DFT (PBEsol) predicts that K3Ag3SbAs in R3m (at 4.5 GPa) has a mean atomic volume of 24.9 Å3/atom.
In experiments on unstrained Ta3Sn (Pm-3n), the volume is 18.36 Å³/atom (diffraction). DFT (PBEsol) predicts that A15 Ta3Sn ((110) biaxial strain, ε = +1%) has a mean atomic volume of 18.3 Å3/atom.
PET-OMAD-S (machine-learned potential) predicts that monoclinic Si5S6 in C2/m (-1.6% strain applied along the [100] axis) has a mean atomic volume of 16.7 Å3/atom.
In the lab, unstrained C14H8Se2 (P21/c) shows a volume of 12.07 Å³/atom (298 K, diffraction). rVV10 gives monoclinic C14H8Se2 in P21/c ((100) biaxial strain, ε = +2%) a mean atomic volume of 11.8 Å3/atom.